Computed values

HSE06 predicts that Ba2ZrS2Se2 (I4/mmm) has a theoretical smallest direct gap of 1.207 eV. PET-MAD-S 1.6+D3(BJ) (machine-learned potential) predicts that cyclohexaselenium (Se) (P = 6 GPa) (remark: without LO-TO splitting) has a top optical phonon of 232 cm-1. When Se (chain-structured selenium, P3121) at ambient pressure is measured, the highest zone-centre phonon is 236 cm⁻¹ (powder, Raman spectroscopy). r2SCAN gives Ag2LaAs2 (P-3m1) (on the lattice of Mg2LaAs2) a density of states within about 0.2 eV of the Fermi level of 0.592 states/eV per atom, a Drude plasma energy (mean over directions) of 3.898 eV, a Drude plasma energy (in the basal plane) of 3.985 eV, a Drude plasma energy (along c) of 3.718 eV, a resistivity times mean free path, ρλ (mean over directions) of 17.08 10⁻¹⁶ Ω m² and a resistivity times mean free path, ρλ (in the basal plane) of 16.86 10⁻¹⁶ Ω m². PBEsol gives tetragonal TiNbN (P4/nmm, #129) a resistivity times mean free path, ρλ (in the basal plane) of 8.889 10⁻¹⁶ Ω m², a resistivity times mean free path, ρλ (along c) of 82.44 10⁻¹⁶ Ω m², a Poisson's ratio (Hill average) of 0.309, a longitudinal speed of sound in a polycrystal of 7.088 km/s, a transverse speed of sound in a polycrystal of 3.729 km/s and an elastic Debye temperature of 531.9 K. PET-MAD-S 1.6 (machine-learned potential) gives tetragonal SnHg2GeAs4 (I-4, #82) an elastic constant C44 of 35.21 GPa, a highest zone-centre vibration of the computed cell of 245.8 cm⁻¹, a Poisson's ratio (Hill average) of 0.311, a longitudinal speed of sound in a polycrystal of 3.688 km/s, a transverse speed of sound in a polycrystal of 1.933 km/s and an elastic Debye temperature of 214.8 K. HSE12 gives orthorhombic Ni2Te (Cmcm, #63) (+0.5% isotropic strain within the (010) plane) a density of states within about 0.2 eV of the Fermi level of 0.391 states/eV per atom. PBEsol predicts that Pb2SiO4 (I4/mmm) (remark: doubtful: the cell is unstable against strain in DFT) has an elastic constant C11 of 186.3 GPa, an elastic constant C12 of 102.6 GPa, an elastic constant C13 of 58.69 GPa, an elastic constant C33 of 97.61 GPa and an elastic constant C44 of -6.21 GPa. r2SCAN+D3(BJ) predicts that 4H-SnS2 (P63mc, #186) (uniaxial ε_[11-20] = -3.6%, ε_⊥ = 0) has a mean distance to the nearest neighbour of 2.537 Å, a shortest distance from S to its first shell of neighbours of 2.537 Å and a longest distance from S to its first shell of neighbours of 2.575 Å. LDA predicts that orthorhombic VMgO3 (Cmcm, #63) (+0.8% isotropic strain within the (100) plane) has a largest spin moment on one atom of 1.106 μB. HSE06 predicts that rhombohedral Ga2Zn2O5 (R3m, #160) (-1.5% isotropic strain within the (10-10) plane) has a theoretical smallest direct gap of 3.064 eV, an energy relative to the unstrained cell of 3.611 meV/atom and a mean in-plane stress, positive in tension of -3.530 GPa. r2SCAN+rVV10 predicts that rhombohedral Ge2SeTe (R3m, #160) has a lowest optical phonon at the zone centre (negative if imaginary) of 52.44 cm⁻¹. PBEsol predicts that orthorhombic Ni4Li2AsP3 (Amm2, #38) has a bulk modulus of 123 GPa. rVV10 gives orthorhombic TiS3 (Cmcm, #63) a volume of 19.3 Å³/atom. In experiments on TiS3 (P21/m), the volume is 18.12 Å³/atom (293 K, diffraction). HSE03 gives AgGa2Zn5 (C2/m) (on the lattice of AgGa2Al5) a density of states within about 0.2 eV of the Fermi level of 0.280 states/eV per atom. RS-DDH gives monoclinic BiAgO2 (P21/m, #11) a theoretical band gap of 2.55 eV. r2SCAN predicts that Y2CrN (R-3m) (+1.5% biaxial strain in the (0001) plane) has a density of states within about 0.2 eV of the Fermi level of 0.491 states/eV per atom, a mean Fermi velocity of 3.299 10⁵ m/s, a spin polarisation near the Fermi level of 12.32 %, a largest spin moment on one atom of 4.162 μB, an energy relative to the unstrained cell of 5.241 meV/atom and a mean in-plane stress, positive in tension of 2.637 GPa. BEEF-vdW predicts that cubic Ba4O3 (P-43m, #215) has a lowest optical phonon at the zone centre (negative if imaginary) of 74.66 cm⁻¹. r2SCAN gives rhombohedral Cu5Pt3 (R-3m, #166) a phonon-limited resistivity at 300 K of 8.0 μΩ cm. LAK predicts that tetragonal AlSc2N3 (I4/mmm, #139) (+2% (001) biaxial strain, out-of-plane dimension fixed) has a theoretical smallest direct gap of 1.101 eV. r2SCAN gives In2Ga3PAs4 (R3m) a lowest optical phonon at the zone centre (negative if imaginary) of 37.73 cm⁻¹. HSE06 predicts that hexagonal La2Cu2GeSn (P-6m2, #187) has a theoretical band gap of 0.00 eV. PBEsol predicts that orthorhombic SnGe (Pmna, #53) (uniaxial strain ε = -1% along [010]) has a density of states within about 0.2 eV of the Fermi level of 0.106 states/eV per atom, an energy relative to the unstrained cell of 0.750 meV/atom and a uniaxial stress, positive in tension of -0.757 GPa. LDA gives YSc3As3S (Amm2) (remark: doubtful: it includes the strain energy of another functional's geometry) an energy of mixing from Sc4As3S and Y4As3S in the Cmmm structure of 11.30 meV/atom. PBEsol predicts that cubic MnMo2Ti (F-43m, #216) (using the WMo2Mn cell parameters) has a lowest optical phonon at the zone centre (negative if imaginary) of 223.5 cm⁻¹. SevenNet-0 (machine-learned potential) predicts that rhombohedral CaSrS2O8 (R-3, #148) has a bulk modulus of 52 GPa. PBEsol gives BaMgTe2 (R-3m) an energy of formation of -1.25 eV/atom. HSEsol gives monoclinic Ga3InNAs3 (Pm, #6) (+2% isotropic strain within the (010) plane) a volume of 20.7 Å³/atom. r2SCAN predicts that monoclinic Ra4S3O (C2/m, #12) (remark: doubtful) has a mean electron mass of 0.61 m_e. SG4 gives r-BS a theoretical smallest direct gap of 3.034 eV. MACE-MPA-0 (machine-learned potential) gives orthorhombic B3N2P (Imm2, #44) (+1.2% isotropic strain within the (100) plane) an energy relative to the unstrained cell of 3.714 meV/atom and a mean in-plane stress, positive in tension of 6.185 GPa. LDA predicts that cubic Ni4N (Pm-3m, #221) (-2.4% (001) biaxial strain, out-of-plane dimension fixed) has a density of states within about 0.2 eV of the Fermi level of 1.538 states/eV per atom, a spin polarisation near the Fermi level of -24.37 %, a largest spin moment on one atom of 0.503 μB, an energy relative to the unstrained cell of 23.33 meV/atom and a mean in-plane stress, positive in tension of -17.02 GPa. r2SCAN predicts that WMoIrRu (Pmmm) has a density of states within about 0.2 eV of the Fermi level of 0.730 states/eV per atom, a mean Fermi velocity of 6.293 10⁵ m/s, a Drude plasma energy (mean over directions) of 7.769 eV and a resistivity times mean free path, ρλ (mean over directions) of 5.962 10⁻¹⁶ Ω m².